Calculations on scheelite-type YVO4 (I41/a) with DFT-r2SCAN yield a bulk modulus of 155 GPa. Measurements on it find a bulk modulus of 138 GPa (powder, high-pressure XRD).
Calculations on YPb2 (Cmcm, orthorhombic) (+0.75% (100) biaxial strain) with PET-MAD-S 1.6 (machine-learned potential) (remark: without LO-TO splitting) yield a top optical phonon of 142 cm⁻¹.
With SevenNet-0 (machine-learned potential), we obtain for Co4N (Pm-3m) (-1.5% biaxial strain in the (111) plane) a volume of 10.2 Å³ per atom.
Calculations on SrAlO3 (Pm-3m, cubic) ([110], [001] shear strain component = +4.5%) with DFT-HSE06 yield a lowest optical phonon at the zone centre (negative if imaginary) of 184.1 cm⁻¹.
With DFT (LDA), we obtain for FeCo2In4 (I4/mmm) (remark: doubtful) a density of states within about 0.4 eV of the Fermi level of 0.811 states/eV per atom, a spin polarisation near the Fermi level of -17.92 % and a largest spin moment on one atom of 1.514 μB.
With RPA@r2SCAN, we obtain for Co2GaGe2 (P-3m1, trigonal) an energy of formation of -0.13 eV per atom.
With DFT-PBEsol, we obtain for Zr3CoPtNiAl3 (P-6, hexagonal) a volume of 16.1 Å³ per atom.
With DFT-r2SCAN, we obtain for Li3MoO3F3 (R3, rhombohedral) an energy of formation of -2.71 eV per atom.